Simulation summary

WFe7Al18Si4 (R3) was studied in r2SCAN, where its mean atomic volume equals 14.0 Å³/atom.
Within r2SCAN, MgGa2As2 (R-3m) is found to have a theoretical density of 4.91 g cm⁻³, an energy relative to competing phases of 82 meV/atom, an atomisation energy per atom of 3.05 eV/atom and an electronic DOS g(E_F) of 0.07 per eV per atom.
TiTaB2 (Amm2) was studied in r2SCAN, where its bulk modulus B_0 equals 259 GPa.
Within HSE06, lutetium tantalate (LuTaO4) (No. 13) is found to have a mean atomic volume of 12.4 Å³/atom. As measured, it has a volume of 11.92 Å³/atom (diffraction).